According to PBEsol, monoclinic NaN3 has a computed electronic band gap of 3.9 eV.
According to r2SCAN, W4Rh (space group I4/m) has a computed electronic band gap of 0.0 eV.
At the mBEEF level, tetragonal Nb3Au2 (space group I4/mmm) (-2.4% biaxial strain in the (001) plane) shows a computed electronic band gap of 0.0 eV.
At the HSE06 level, monoclinic ordered FrInI1.5Br0.5 (space group Pm) shows a computed electronic band gap of 2.9 eV.
According to HSE06, cubic Ba3PCl3 (space group Pm-3m) (on the lattice of Sr3PCl3) has a computed electronic band gap of 0.9 eV.
According to r2SCAN, hexagonal ZrNiAl (space group P63/mmc) has a computed electronic band gap of 0.0 eV.
At the PBEsol+DMFT level, half-Heusler TiIrSb (space group F-43m) shows a computed electronic band gap of 0.8 eV. In the lab, TiIrSb (F-43m) shows an optical gap of 2.4 eV (diffuse reflectance).
At the rMS-RPBEl level, IrC (space group P63/mmc) shows a computed electronic band gap of 0.0 eV.
According to HSE12s, orthorhombic Ta2Nb2CN (space group Imm2) has a computed electronic band gap of 0.0 eV.
According to HSE06, tetrarooseveltite (BiAsO4) (-0.5% biaxial strain in the (110) plane) has a computed electronic band gap of 4.4 eV.
According to HSE06, monoclinic ordered MgYCuAs1.5P0.5 (space group Cm) has a computed electronic band gap of 0.9 eV.
According to DSH, As2O3 (space group Fdd2) has a computed electronic band gap of 6.2 eV. When As2O3 (phase not stated) is measured, the band gap is 4.0 eV (approximate value).
According to TASK, orthorhombic SiSe2 has a computed electronic band gap of 2.9 eV. Experiment gives SiSe2 (phase not stated) a band gap of 2.4 eV.
According to r2SCAN, rock-salt TaO (on the lattice of TaC) has a computed electronic band gap of 0.0 eV.
At the WC level, CsCu3Se2 (space group P-3m1) shows a computed electronic band gap of 1.4 eV.
According to mBEEF, Heusler MnCo2Sn (+2.25% shear strain between [110] and [001]) has a computed electronic band gap of 0.0 eV.
According to AM05, Mg4ZnSe5 (space group R3m) (+3% uniaxial strain along [1-100], other dimensions held) has a computed electronic band gap of 1.9 eV.
According to HSE06, trigonal NiCu3Ag2 (space group P-3m1) has a computed electronic band gap of 0.0 eV.
At the HSE06 level, orthorhombic HfSiO4 (space group Pnc2) (on the lattice of SiGeO4) shows a computed electronic band gap of 6.6 eV. As measured, unstrained HfSiO4 (amorphous) has a band gap of 6.0 eV.
According to AM05, Zr3AlC2N2 (space group P3m1) has a computed electronic band gap of 0.0 eV.
According to BLYP, rhombohedral Ba2BiTaO6 (-2% biaxial strain in the (10-10) plane) (remark: doubtful: the cells may differ in a second way, such as a distortion that only some of them made, so their differences needn't come from the stated change) has a computed electronic band gap of 2.4 eV. Experimentally, Ba2BiTaO6 (R-3) has a band gap of 3.2 eV (film, 40 nm, optical absorption).
At the HSEsol level, GaAlB2Sb4 (space group Amm2) shows a computed electronic band gap of 0.5 eV.
At the HISS level, orthorhombic ordered BeCd0.5Zn0.5TeSe (space group Pmm2) shows a computed electronic band gap of 2.4 eV.
At the WC level, orthorhombic TiSiO4 (space group Cmmm) shows a computed electronic band gap of 0.9 eV.
At the GW (G0W0 from PBE) level, hexagonal ordered Mg0.5Zn0.5O (space group P-6m2) shows a computed electronic band gap of 3.0 eV. In experiments on Mg0.5Zn0.5O (alloy), the band gap is 4.5 eV (film).
At the r2SCAN+SOC level, Na2PdClBr3 (space group Amm2) shows a computed electronic band gap of 1.0 eV.
At the HISS level, orthorhombic LaGaSe2 (space group Pmn21) shows a computed electronic band gap of 2.4 eV.
According to HSE06, rhombohedral ordered Cs0.5K1.5Pb2O3 (space group R3) has a computed electronic band gap of 2.5 eV.
According to PBEsol, orthorhombic Ca2CdNi2 (space group Immm) has a computed electronic band gap of 0.0 eV.
According to LDA, orthorhombic Ti4N3O (space group Cmmm) (on the lattice of Zr4N3O) has a computed electronic band gap of 0.0 eV.
At the HSE06 level, β-TeO3 shows a computed electronic band gap of 3.0 eV. Experimentally, it has an optical gap of 3.1 eV (at an unstated temperature, by diffuse reflectance).
According to HSE06, Ni2B (space group I4/mcm) (+1% biaxial strain in the (001) plane) has a computed electronic band gap of 0.0 eV. As measured, unstrained Ni2B (I4/mcm) has a band gap of 0 eV (metallic, no gap).